DFT results

* MoO3, sheet, +0.75% biaxial strain in its plane: HSE06@PBE electron affinity 6.26 eV
* hexagonal FePd (space group #194): PET-OMat-S (machine-learned potential) volume 13.9 Å³/atom
* tetragonal perovskite BaTiO$_3$, constrained to the PbTiO$_3$ lattice: PBEsol shear modulus (Hill average) 80.88 GPa, Young's modulus (Hill average) 200.5 GPa, elastic constant C11 344.3 GPa, elastic constant C12 145.8 GPa, elastic constant C13 101.2 GPa; vs expt.: unstrained BaTiO3 (P4mm): Young's modulus = 110 GPa (ceramic, poled), C13 = 111 GPa; unstrained BaTiO3 (tetragonal, P4mm): shear modulus = 67 GPa (polycrystal, 293 K), C11 = 211 GPa (single crystal, 298 K, constant electric field), C12 = 128 GPa (single crystal, constant electric field)
* tetragonal AgCuGa$_2$Se$_4$ (space group #82), ε$_{biax}$ = +2% in the (001) plane: PBE theoretical band gap 0.00 eV
* hexagonal Sc$_2$In (space group #194), ε$_{biax}$ = -3.6% in the (10-10) plane: r2SCAN volume 22.1 Å³/atom
* trigonal Ti$_4$SSe$_6$Te (space group #156): r2SCAN density of states within about 0.4 eV of the Fermi level 0.292 states/eV per atom
* monoclinic AgCu$_5$I$_6$ (space group #6): PBE hole mass (harmonic mean over directions) 0.427 m_e
* TiSi2GeO8 (space group P-1), at 8 GPa: GLLB-SC hole mass (harmonic mean over directions) 1.561 m_e
* tetragonal Cs$_2$LiAgCl$_4$ (space group #99): PBEsol theoretical band gap 2.52 eV
* tetragonal ScTaPd$_6$ (space group #123), +1.5% uniaxial deformation along [110]: PET-OMat-S (machine-learned potential) energy relative to the unstrained cell 2.363 meV/atom, uniaxial stress, positive in tension 3.073 GPa
* IrPd3 (space group P-6m2), on the lattice of IrRh3: RPBE theoretical band gap 0.00 eV
* galena (PbS): WC+SOC theoretical band gap 0.16 eV; vs expt.: band gap = 0.41 eV (cubic, 298 K)
* tetragonal HfZrGe$_2$O$_8$ (space group #119), ε$_{biax}$ = -1.5% in the (001) plane: PBEsol energy relative to the unstrained cell 6.520 meV/atom, mean in-plane stress, positive in tension -5.786 GPa
* trigonal BAlN$_2$ (space group #156): WC volume 8.3 Å³/atom
* cubic double perovskite Ba$_2$ZnReO$_6$: PBE density 7.539 g/cm³, mean distance to the nearest neighbour 2.152 Å, lattice constant a 8.184 Å, mean distance from the Re site to its 6 nearest neighbours 1.940 Å; vs expt.: a = 8.115 Å (295 K, powder X-ray diffraction)
* hexagonal GaTaC$_2$ (space group #186): PET-OMat-S+D3(BJ) (machine-learned potential) shear modulus (Hill average) 52.17 GPa, Young's modulus (Hill average) 141.1 GPa, elastic constant C11 263.3 GPa, elastic constant C12 144.3 GPa, elastic constant C13 95.61 GPa, elastic constant C33 241.6 GPa